First-principles data

Experiment gives bulk PbS0.5Se0.5 (alloy, Fm-3m) a band gap of 0.33 eV (300 K).
Q: What does HSE06@PBE give for the (11-20) surface of Pb2SSe [R-3m] (8.6 Å film)?
A: The theoretical band gap is 1.85 eV.

Q: What does HSE06@PBE give for a 2D form of ordered SnS$_{0.5}$Se$_{0.5}$ [Pmc2$_1$] (layer count 2)?
A: The theoretical band gap is 1.24 eV.

Task: estimate the r²SCAN result for ScInGa4Al6N12 [P1].
Answer: theoretical band gap 3.19 eV

Task: estimate the r²SCAN result for a 2D form of ordered MgSbSe$_{1.5}$S$_{1.5}$.
Answer: theoretical band gap 1.35 eV